* Sn₄SSeTe₂ [P2/m]: PBE volume per atom 29 Å³/atom
* CdNiCs₆O₂ [P6̄m2], (101̄0) biaxial strain, ε = -1%: PBE highest spin magnetic moment among all atomic sites 0.760 μB, avg. in-plane stress (+ = tension) -0.136 GPa
* rock-salt ErS: r2SCAN (remark: not the ground state) magnetic moment per atom 1.2 μ_B/atom
* ScIn2AlO6 [R3], R3 order with 46% unlike pairs: LAK (remark: doubtful: it includes the strain energy of another functional's geometry) energy difference ΔE with respect to the R3 arrangement having 42% dissimilar-atom pairs 0.259 meV per atom
* CdSiSe2 [P-6m2], -3% uniaxial strain along [0001]: rev-vdW-DF2 lattice parameter along the a axis 4.446 Å, cell parameter along the c axis 12.19 Å, density ρ 4.751 g/cm3, average nearest-neighbor distance ⟨dNN⟩ 2.517 Å, shortest Cd–neighbor distance in the first coordination shell 2.702 Å, largest Cd–ligand distance in the first coordination shell 2.749 Å
* In₂GaP₂Bi [P3m1], (0001) biaxial strain, ε = -0.5%: LDA volume per atom 26 Å³/atom
* Pb₂OS [P4̄m2]: rev-vdW-DF2 E_form -0.6 eV per atom
* SnTiS₂Se₂, atomically thin sheet: LDA density of electronic states g(E) within roughly 0.2 eV on either side of the Fermi level 0.158 states/eV per atom
* KSbSe₂ [P2/c], (100) biaxial strain, ε = -4.5%: PBE (remark: without LO-TO splitting) highest phonon wavenumber at q = 0 (without LO–TO splitting) 214 cm-1
* InAgAsCl [P3m1], (0001) biaxial strain, ε = +1%: PBEsol frequency of the lowest Γ-point optical mode (negative values denote imaginary frequencies) 23.79 cm-1
* TiNa₄P₂O₉ [Cmme], [001] axis strained uniaxially by -1%: PET-OMAD-S (machine-learned potential) volume per atom 13 Å³/atom
* ordered Si₂.₅Ge₀.₅Sb₄ [Pm], [100] axis strained uniaxially by +3%: SCAN (remark: doubtful) density of electronic states g(E) within roughly 0.4 eV on either side of the Fermi level 0.306 states/eV per atom
* ordered Cd₀.₇₅Hg₀.₂₅Te [Pm], +3% strain along the [010] axis, no transverse cell relaxation: PBE average nearest-neighbor distance ⟨dNN⟩ 2.878 Å, shortest Cd–neighbor distance in the first coordination shell 2.873 Å, largest Cd–ligand distance in the first coordination shell 2.898 Å
* ordered Hf₀.₈Zr₀.₂C [I4/mmm]: PBE density of electronic states g(E) within roughly 0.2 eV on either side of the Fermi level 0.135 states/eV per atom
* Ti₂ZrSr₃O₉ [P4/mmm]: rigid-ion Morse (force field) single-crystal elastic constant C44 99.68 GPa
* CdPdMgLi [F4̄3m]: PET-OMat-S (machine-learned potential) frequency of the lowest Γ-point optical mode (negative values denote imaginary frequencies) 123.2 cm-1
* Sn₂BaO₃ [P4/nmm]: rev-vdW-DF2 E_form -1.7 eV per atom
* InAlAs2 [P3m1]: r2SCAN polycrystalline shear modulus in the Voigt-Reuss-Hill approximation 35.04 GPa, Young's modulus E in the Hill approximation 89.29 GPa, single-crystal elastic constant C11 116.0 GPa, single-crystal elastic constant C12 45.68 GPa, single-crystal elastic constant C13 32.69 GPa
* W2AlN3 [Immm]: PBE density of electronic states g(E) within roughly 0.2 eV on either side of the Fermi level 0.259 states/eV per atom
* CuNiHf₂ [Amm2], (010) biaxial strain, ε = +1.6%: PBE mean Fermi velocity ⟨vF⟩ 2.135 10⁵ m/s
* Hg4Cr2As3I3 [Pm], +1.5% biaxial strain in the (100) plane: LDA magnetic moment per atom 0.7 μ_B/atom
* AlYS₃ [R3̄c], under an applied pressure of 2.5 GPa: r2SCAN volume per atom 19 Å³/atom
* WS₂ [Fd3̄m]: SevenNet-0 (machine-learned potential) (remark: without LO-TO splitting) highest phonon wavenumber at q = 0 (without LO–TO splitting) 409 cm-1 [observed: WS2 (P63/mmc): highest zone-centre phonon = 438.3 cm⁻¹ (powder, 300 K, infrared reflectance)]
* pre-perovskite TiPbO₃, (001) biaxial strain, ε = -1.5%: PBE hole effective mass (harmonic mean over directions) 1.221 m_e, strain energy 2.107 meV per atom, avg. in-plane stress (+ = tension) -1.250 GPa